DFT results

Mg₂Br₃I (space group P3m1, #156) (uniaxially strained by +3% along [11-20]) was studied in PBE+D3(BJ) (remark: without LO-TO splitting), where its highest phonon wavenumber at q = 0 (without LO–TO splitting) equals 316 1/cm.
Within PBE0@PBE, WMoO6 (space group Amm2) (+3% uniaxial strain along [010], other dimensions held) is found to have a calculated smallest valence-to-conduction band gap at the same k-point of 3.954 eV.
R8 elemental silicon was studied in DFT-PBEsol, where its cell volume per atom equals 18 Å³/atom. Experimentally, Si (Fd-3m) has a volume of 20.02 Å³/atom (diffraction).
YLuO₃ (space group P3m1, #156) was studied in DFT-PBE (remark: without LO-TO splitting), where its highest phonon wavenumber at q = 0 (without LO–TO splitting) equals 503 1/cm.